compound, space group, system, functional, remark, result, expt.
ordered InP₀.₆As₀.₄, R3m, biaxially strained by +1.2% in the (0001) plane, GGA-PBE, -, calculated band gap 0.24 eV, "InP0.6As0.4 (alloy, F-43m): band gap = 0.93 eV (film, 4 K, photoluminescence)"
Hg-1223 (HgBa₂Ca₂Cu₃O₈), -, -, GGA-PBEsol, -, formation enthalpy -1.80 eV/atom, -
Ca2In2O5, Ima2, -1% biaxial strain in the (001) plane, GGA-PBE, -, longest In bond length in the first coordination shell 2.265 Å; perpendicular strain ε⊥ along the (001) normal 0.688 %, -
Al2 Cu1 Ru1, Cmme, under uniaxial strain of -1.2% in the [100] direction, r²SCAN, -, cell volume per atom 13.1 A^3/atom, -
NaLaHf2O6, Amm2, at 6 GPa, HSE06@PBE, -, calculated band gap 5.59 eV, -
Mo1 S1 Te1, -, "sheet, uniaxially strained by -1% along a shortest lattice vector", GGA-PBE, doubtful, E_vac − E_CBM 4.82 eV, -
PbSiGe2, R3m, -, GGA-PBE, -, mass density 5.794 g/cc; average nearest-neighbor distance 2.514 Å; a 4.225 Å; lattice constant c 21.16 Å; average nearest-neighbor distance at the 4-coordinate Pb site 2.716 Å, -
Ag1 Li1 O6 Ta2, R32, -, HSE06@PBE, -, calculated band gap 3.92 eV, -
As5 B4 Sc1, R3m, -, GGA-PBEsol, -, mass density 4.989 g/cc; average nearest-neighbor distance 2.125 Å; a 3.362 Å; lattice constant c 47.22 Å; As-site bond distance averaged over the first neighbor shell 2.064 Å, -
As1 Ga1 In1 Sb1, R3m, -, DFT-LDA, -, cell volume per atom 27.4 A^3/atom, -
Zr3Ge3N8, Imm2, -, GGA-PBE, -, mass density 5.724 g/cc; average nearest-neighbor distance 1.983 Å; a 6.011 Å; b lattice parameter 6.317 Å; lattice constant c 9.223 Å; Zr-site bond distance averaged over the first neighbor shell 2.173 Å, -
ordered Ga₁.₅Al₀.₅O₃, Cm, "+2% strain along the [010] axis, no transverse cell relaxation", GGA-PBEsol, -, average electron effective mass 0.26 m_e, -
H1 O2 Sc1, Cmc2₁, under an applied pressure of 4 GPa, r2SCAN+rVV10, -, cell volume per atom 10.0 A^3/atom, -
Be2Ta, Fd-3m, at 3 GPa, PET-OMAD-S (machine-learned potential), without LO-TO splitting, highest optical phonon frequency at Γ 630 cm⁻¹, -
Cr4 Mo1 N5, P6̄m2, -, GGA-PBE, -, "near-Fermi-level density of states (DOS, window half-width ≈ 0.2 eV) 0.692 states/eV per atom", -
Tl2SbBi, P-4m2, -, GGA-PBEsol, -, "near-Fermi-level density of states (DOS, window half-width ≈ 0.2 eV) 0.177 states/eV per atom; ⟨vF⟩ 5.892 10⁵ m/s", -